* LaRh2Ga2 [P4/nmm]: DFT-r2SCAN ΔEf -0.9 eV per atom
* Lu2In3P5 [P3m1]: r2SCAN+rVV10 ΔEf -0.9 eV per atom
* Ti8Mn13Al3 [C2/m]: DFT-r2SCAN ΔEf -0.2 eV per atom
* HgVTe2 [P63/mmc]: DFT-r2SCAN ΔEf -0.3 eV per atom
* TaRhZn [P4/nmm]: DFT-r2SCAN ΔEf -0.3 eV per atom
* TaV2C2 [C2/m]: DFT-r2SCAN ΔEf -0.6 eV per atom
* FeRu2RhAl5 [Cmcm]: DFT-r2SCAN ΔEf -0.7 eV per atom
* CsGe [I41/acd]: DFT-r2SCAN ΔEf -0.3 eV per atom
* GeTa2O7 [Ibam]: r2SCAN+rVV10 ΔEf -2.7 eV per atom
* Mo4CrFe3Si4 [Pm]: DFT-r2SCAN ΔEf -0.3 eV per atom
* BaCaSn2Sb4 [Pm]: DFT-r2SCAN ΔEf -0.6 eV per atom
* BaSiO3 [Pbcm]: DFT-r2SCAN ΔEf -3.2 eV per atom; vs experiment: BaSiO3 (P212121): formation enthalpy -1623.6 kJ/mol (298 K)
* SrO [Pm-3m]: DFT-r2SCAN ΔEf -2.6 eV per atom; vs experiment: SrO (Fm-3m): formation enthalpy -3.068 eV/atom (298 K, Kubaschewski thermochemical tables)
* Bi2GeSb2Te4 [P-3m1]: r2SCAN+D4 ΔEf -0.1 eV per atom
* Fe2CuAuP2 [Cm]: r2SCAN+rVV10 ΔEf -0.2 eV per atom
* BeB2 [F-43m]: DFT-r2SCAN ΔEf 0.0 eV per atom; vs experiment: BeB2 (phase not stated): formation enthalpy -15.5 kcal/mol, or -0.224 eV/atom (298 K)
* Sr3YScAs4 [P21/m]: DFT-r2SCAN ΔEf -1.5 eV per atom
* Ba2Ag2WTe5 [P1]: DFT-r2SCAN ΔEf -0.9 eV per atom
* Fr4Sr3CaBi4 [P-42m]: r2SCAN+rVV10 ΔEf -0.9 eV per atom
* SnNbF6 [P-1]: r2SCAN+rVV10 ΔEf -2.9 eV per atom
* Ta4Re3C4 [I4/mmm]: DFT-PBEsol ΔEf -0.5 eV per atom
* MoReC [Pna21]: DFT-r2SCAN ΔEf 0.1 eV per atom
* LaCo9Si4 [I4/mcm]: DFT-PBEsol ΔEf -0.5 eV per atom
* Y2Mn3P4 [Cmc21]: r2SCAN+rVV10 ΔEf -1.1 eV per atom